Within r2SCAN meta-GGA, AlP$_{18}$Sb$_{18}$Sc$_{35}$ (space group #156) is found to have a ΔE$_f$ of -1.3 eV atom⁻¹.
magnesium cadmium zinc oxide (MgCd$_2$ZnO$_4$) (space group #74) was studied in r²SCAN+rVV10, where its ΔE$_f$ equals -1.8 eV atom⁻¹.
Pb2Bi2Te5 (space group P-3m1) was studied in r²SCAN+rVV10, where its ΔE$_f$ equals -0.4 eV atom⁻¹. Experiment gives it a formation enthalpy of -225 kJ/mol.
F$_{72}$In$_{11}$LiP$_{12}$ (space group #164) was studied in r2SCAN meta-GGA, where its ΔE$_f$ equals -2.6 eV atom⁻¹.
the Sr-Au-In compound SrAuIn (space group #62) was studied in r2SCAN meta-GGA, where its ΔE$_f$ equals -0.7 eV atom⁻¹.
yttrium palladium antimonide (YPdSb) (space group #129) was studied in r2SCAN meta-GGA, where its ΔE$_f$ equals -1.1 eV atom⁻¹.
CdSb2 (space group P-3m1) was studied in r²SCAN+rVV10, where its ΔE$_f$ equals 0.1 eV atom⁻¹.
stannite-type Cu$_2$HgSe$_4$Sn was studied in r2SCAN meta-GGA, where its ΔE$_f$ equals -0.3 eV atom⁻¹.
LaCu (space group Pnma) was studied in r2SCAN meta-GGA, where its ΔE$_f$ equals -0.2 eV atom⁻¹.
Within r2SCAN meta-GGA, Ti3NbAl2 (space group P-3m1) is found to have a ΔE$_f$ of -0.4 eV atom⁻¹.
vanadium manganese silicide (V$_6$MnSi) (space group #200) was studied in r2SCAN meta-GGA, where its ΔE$_f$ equals -0.3 eV atom⁻¹.
α-Al$_2$S$_3$ (no spin) was studied in r2SCAN meta-GGA, where its ΔE$_f$ equals -1.2 eV atom⁻¹. In experiments on Al2S3 (P61), the formation enthalpy is -172.9 kcal/mol (298 K, combustion microbomb calorimetry).
hafnium oxide (Hf$_5$O$_2$) (space group #15) was studied in r²SCAN+rVV10, where its ΔE$_f$ equals -1.7 eV atom⁻¹.
barium calcium silicide (BaCaSi) (space group #62) was studied in r2SCAN meta-GGA, where its ΔE$_f$ equals -0.5 eV atom⁻¹.
CTeY$_2$ (space group #194) was studied in r2SCAN meta-GGA, where its ΔE$_f$ equals -1.1 eV atom⁻¹.
magnesium platinum phosphide (MgPt$_5$P) (space group #123) was studied in r2SCAN meta-GGA, where its ΔE$_f$ equals -0.6 eV atom⁻¹.
calcium zinc germanide (CaZnGe) (space group #194) was studied in r2SCAN meta-GGA, where its ΔE$_f$ equals -0.6 eV atom⁻¹.
Fe$_3$H$_4$Li$_{12}$O$_{32}$P$_8$Sn (space group #2) was studied in r²SCAN+U, where its ΔE$_f$ equals -2.3 eV atom⁻¹.
scheelite-type CeMo$_2$NaO$_8$ (space group #82) was studied in r2SCAN meta-GGA, where its ΔE$_f$ equals -2.6 eV atom⁻¹.
Within r2SCAN meta-GGA, hafnium zirconium silicide (Hf$_2$ZrSi$_2$) (space group #26) is found to have a ΔE$_f$ of -0.9 eV atom⁻¹.
barium copper tin selenide (BaCu$_2$SnSe$_4$) (space group #40) was studied in r²SCAN+rVV10, where its ΔE$_f$ equals -0.9 eV atom⁻¹.
scandium zirconium oxide (Sc$_3$ZrO) (space group #221) was studied in DFT (PBEsol), where its ΔE$_f$ equals -1.2 eV atom⁻¹.
Within r2SCAN meta-GGA, MnFeGaO4 (space group Imma) is found to have a ΔE$_f$ of -1.9 eV atom⁻¹.
Within HSE06 hybrid DFT, As$_4$GeSnZn$_2$ (space group #82) is found to have a ΔE$_f$ of -0.2 eV atom⁻¹.
Within DFT-LDA, B20 GaPd is found to have a ΔE$_f$ of -0.7 eV atom⁻¹. As measured, it has a formation enthalpy of -143 kJ/mol (give or take 0.024, by high-temperature direct synthesis calorimetry).
FGaO (space group #92) was studied in r2SCAN meta-GGA, where its ΔE$_f$ equals -2.4 eV atom⁻¹.
ordered Hf$_{0.75}$Ti$_{0.25}$O$_2$ (space group #121) was studied in r2SCAN meta-GGA, where its ΔE$_f$ equals -3.6 eV atom⁻¹.
B$_2$H$_2$K$_2$O$_{18}$P$_4$Y$_2$ (space group #2) was studied in r2SCAN meta-GGA, where its ΔE$_f$ equals -2.7 eV atom⁻¹.
the Fe-Co-Al compound Fe$_3$Co$_4$Al (space group #123) was studied in r2SCAN meta-GGA, where its ΔE$_f$ equals -0.3 eV atom⁻¹.
indium molybdenum oxide (In$_2$MoO$_6$) (space group #136) was studied in r2SCAN meta-GGA, where its ΔE$_f$ equals -1.9 eV atom⁻¹.
Within r2SCAN meta-GGA, scandium rhodium antimonide (ScRhSb) (space group #62) is found to have a ΔE$_f$ of -1.0 eV atom⁻¹.
Ca2MnN3 (space group Cmce) was studied in r2SCAN meta-GGA, where its ΔE$_f$ equals -1.0 eV atom⁻¹.